Calculated properties

* Li3PO4 (I-42m): DFT (LDA) volume 9.2 Å³ per atom [measured: Li3PO4 (Pnma): volume = 9.93 Å³/atom (diffraction)]